Calculated properties

GeSi9 (space group I-4) was studied in GFN1-xTB (tight binding), where its bulk elastic modulus equals 82 GPa.

Within PBE, Ru₂NbTa (space group P4/mmm) is found to have a bulk elastic modulus of 235 GPa.

TiSnPb₂O₆ (space group P4mm) was studied in PBEsol, where its bulk elastic modulus equals 122 GPa.

Cu₄Ni (space group R3̄m) was studied in MACE-MPA-0 (machine-learned potential), where its bulk elastic modulus equals 142 GPa.

Within SevenNet-0 (machine-learned potential), LaLu5Al2O12 (space group Cm) is found to have a bulk elastic modulus of 139 GPa.

Within SevenNet-0 (machine-learned potential), ScYSi₂O₇ (space group C2/c) (C2 ordered phase, 33% dissimilar pairs) is found to have a bulk elastic modulus of 147 GPa.

TiSiO₄ (space group F4̄3m) was studied in SevenNet-l3i5+D3(BJ) (machine-learned potential), where its bulk elastic modulus equals 107 GPa.

Within MACE-MPA-0 (machine-learned potential), Al₂GeSiO₇ (space group Cm) is found to have a bulk elastic modulus of 161 GPa.

Within LDA, Sc2SeTe2 (space group R-3m) is found to have a bulk elastic modulus of 41 GPa.

MgZnGe2O6 (space group R3) was studied in rigid-ion Morse (force field), where its bulk elastic modulus equals 189 GPa.

Within MACE-MPA-0 (machine-learned potential), HfZn₂SiO₆ (space group R3) is found to have a bulk elastic modulus of 128 GPa.

Experiment gives AlNi (Pm-3m) a bulk modulus of 166 GPa. Within PET-OMat-S (machine-learned potential), B2 AlNi is found to have a bulk elastic modulus of 158 GPa.

Measurements on ScSb (Fm-3m) find a bulk modulus of 58 GPa (powder, synchrotron X-ray diffraction under pressure). ScSb (space group Fm3̄m) (at the lattice parameters of ScBi) was studied in PET-OMAD-S (machine-learned potential), where its bulk elastic modulus equals 53 GPa.

NbYO₄ (space group Cmmm) was studied in MACE-MPA-0 (machine-learned potential), where its bulk elastic modulus equals 161 GPa.

Within PET-OMat-S (machine-learned potential), ScGa4Al3N8 (space group Pm) is found to have a bulk elastic modulus of 169 GPa.

Ga₃Mg (space group Pm3̄m) (at the lattice parameters of LuGa₃) was studied in PBEsol, where its bulk elastic modulus equals 60 GPa.

Within PET-OMAD-S (machine-learned potential), In₂AsSb (space group P4̄m2) is found to have a bulk elastic modulus of 45 GPa.

When YMg (Pm-3m) is measured, the bulk modulus is 42 GPa (Voigt average from measured stiffnesses). CsCl-type YMg was studied in r2SCAN, where its bulk elastic modulus equals 44 GPa.

Ta₂NbC₂Si (space group P3̄m1) was studied in MACE-MPA-0 (machine-learned potential), where its bulk elastic modulus equals 179 GPa.

Ga₄P₂AsSb (space group Cm) was studied in GFN1-xTB (tight binding), where its bulk elastic modulus equals 62 GPa.

SbI₃ (space group P3̄1m) was studied in PBE+D3(BJ), where its bulk elastic modulus equals 11 GPa.

Within PBE, TiSiC₂ (space group P3m1) is found to have a bulk elastic modulus of 182 GPa.

Within PET-OMAD-S (machine-learned potential), Pb₃Si₃N₈ (space group P6̄) is found to have a bulk elastic modulus of 113 GPa.

In experiments on Au (Fm-3m), the bulk modulus is 173 GPa. Within r2SCAN, fcc Au is found to have a bulk elastic modulus of 155 GPa.